Simulation summary

DD-PBE0 predicts that Ge5N8Sn in F-43m has a computed minimum direct energy gap of 3.189 eV.
r2SCAN gives Cl3HgK in Pm-3m a Poisson's ratio (Voigt–Reuss–Hill average) of 0.357, a vL (polycrystal) of 3.511 km/s, a polycrystalline transverse sound velocity of 1.654 km/s and an elastic Debye temperature θD of 179.9 K.
HSE06 predicts that HgPb4Te5 in C2/m has a mean bond length between the Hg site and its 6 nearest neighbours of 3.134 Å.
HSE06 predicts that AuNiS2 in P2/c has a volume per atom of 17.0 Å³/atom.
M11-L gives delta-GaSe a computed E_gap of 1.63 eV. Experiment gives GaSe (P63mc) a band gap of 2.3 eV (film, 3 layers, 77 K, scanning tunnelling spectroscopy).
r2SCAN predicts that AgCl6RbSi in P312 (pressure: 4 GPa) has a volume per atom of 24.7 Å³/atom.
vdW-DF predicts that F3In2 in C2/m (-0.75% (001) biaxial strain) has a computed E_gap of 1.35 eV.
DD-r2SCANH gives BrFeN3O3 in P6_3mc (pressure: 1 GPa) a computed E_gap of 3.81 eV.
PBEsol gives Cu3Ir4 in I4/mmm (remark: without LO-TO splitting) a highest-frequency Γ mode without LO–TO splitting of 246 cm^-1.
HSE06 gives CdO4S in C2/c a computed E_gap of 4.92 eV.
HSE12 predicts that LaSb in P4/mmm has a computed E_gap of 0.00 eV. In the lab, LaSb (NaCl type, Fm-3m) shows a band gap of 0 eV (a metal, no gap).
HSE06 gives CoPtSe4 in C2/m a computed E_gap of 0.00 eV.
MACE-MPA-0 (machine-learned potential) gives Hf3Ni4V in P4/mmm (remark: without LO-TO splitting) a highest-frequency Γ mode without LO–TO splitting of 195 cm^-1.
PET-OMAD-S (machine-learned potential) predicts that Ir2TiVY in I-4m2 has an elastic constant C44 of 43.94 GPa, a Poisson's ratio (Voigt–Reuss–Hill average) of 0.364, a vL (polycrystal) of 4.625 km/s, a polycrystalline transverse sound velocity of 2.138 km/s and an elastic Debye temperature θD of 273.1 K.
rev-vdW-DF2 gives SSe3Zr2 in Pmm2 a density of states within about 0.4 eV of the Fermi energy of 0.423 states/eV per atom.
r2SCAN predicts that C4Ge2SiSn in Ama2 has a volume per atom of 12.5 Å³/atom.
MACE-MPA-0 (machine-learned potential) gives Li3ClI2 in Imm2 a lowest optical phonon frequency at Γ (imaginary shown as negative) of 48.19 cm^-1.
rev-vdW-DF2 predicts that HfO4Pt in Cmmm (optimized from a Cmmm geometry) has a lowest optical phonon frequency at Γ (imaginary shown as negative) of 107.8 cm^-1.
PBEsol predicts that HfMo2N4V in P3m1 (+1% (0001) biaxial strain) has a volume per atom of 10.0 Å³/atom.
PBEsol predicts that Al3InN3Sb in Cm has a mean bond length between the Sb site and its 4 nearest neighbours of 2.835 Å.
r2SCAN predicts that CrCuGa2Ir2Ti2 in P-4m2 (+0.5% axial strain in the [100] direction) has a density of states within about 0.2 eV of the Fermi energy of 0.418 states/eV per atom, a near-EF spin polarization of -25.42 % and a maximum spin magnetic moment on a single atom of 2.040 μ_B.
mBEEF gives Al4Ge2NiY in R-3m a density of states within about 0.2 eV of the Fermi energy of 0.166 states/eV per atom.
PBEsol+SOC predicts that BaFe2N4O14 in C2/c has a density of states within about 0.4 eV of the Fermi energy of 0.351 states/eV per atom, a maximum spin magnetic moment on a single atom of 3.602 μ_B and a max. abs. orbital moment on a single atom of 0.119 μ_B.
HSE06 predicts that half-Heusler MnPtSn in F-43m has a volume per atom of 20.3 Å³/atom. Experimentally, it has a volume of 20.47 Å³/atom (diffraction).